{"compound": "CsFeO2 (cesium iron oxide)", "space_group": "P212121, #19", "method": "r²SCAN+rVV10", "atomic volume [Å3/atom]": 18.1}
{"compound": "FeB2O4", "space_group": "I-4, #82", "method": "r²SCAN+U", "atomic volume [Å3/atom]": 8.5}
{"compound": "As3SeCl", "space_group": "P31m, #157", "method": "r²SCAN+D4", "atomic volume [Å3/atom]": 27.8}
{"compound": "Ni5CaGeSi2", "space_group": "Cmcm, #63", "method": "r²SCAN", "atomic volume [Å3/atom]": 13.9}
{"compound": "Bi2AgO2I3", "space_group": "P4/nmm, #129", "method": "r²SCAN+rVV10", "atomic volume [Å3/atom]": 25.9}
{"compound": "ZrCuSiAs", "space_group": "P4/nmm", "method": "PBEsol", "atomic volume [Å3/atom]": 15.7}
{"compound": "MnNa2TeO6", "space_group": "R3, #146", "method": "r²SCAN", "atomic volume [Å3/atom]": 11.9}
{"compound": "Ba(ClO4)2", "space_group": "C2/m", "method": "r²SCAN", "atomic volume [Å3/atom]": 13.9, "experiment": "Ba(ClO4)2 (Fddd): volume 13.84 Å³/atom (298 K, diffraction)"}
{"compound": "antifluorite ReK2Cl6", "space_group": "Fm-3m, #225", "method": "r²SCAN+rVV10", "atomic volume [Å3/atom]": 25.5, "experiment": "volume 26.64 Å³/atom (diffraction)"}
{"compound": "Na5Au3 intermetallic", "space_group": "I4/mcm, #140", "method": "r²SCAN", "atomic volume [Å3/atom]": 23.1}
{"compound": "SiP", "space_group": "P63/mmc, #194", "method": "r²SCAN+rVV10", "atomic volume [Å3/atom]": 20.6, "experiment": "SiP (Cmc21): volume 20.64 Å³/atom (293 K, diffraction)"}
{"compound": "B2 TiCo", "space_group": "Pm-3m", "method": "r²SCAN", "atomic volume [Å3/atom]": 13.3}
{"compound": "CsCa2H5 (cesium calcium hydride)", "space_group": "I4/mcm, #140", "method": "r²SCAN", "atomic volume [Å3/atom]": 18.1}
{"compound": "LiSr2AlGe2 (lithium strontium aluminum germanide)", "space_group": "Imm2, #44", "method": "r²SCAN", "atomic volume [Å3/atom]": 25.6}
{"compound": "CsGaTi2O6 (cesium gallium titanium oxide)", "space_group": "Immm, #71", "method": "r²SCAN+rVV10", "atomic volume [Å3/atom]": 14.3}
{"compound": "Ti2CdB2 (titanium cadmium boride)", "space_group": "P63/mmc, #194", "method": "r²SCAN", "atomic volume [Å3/atom]": 12.8}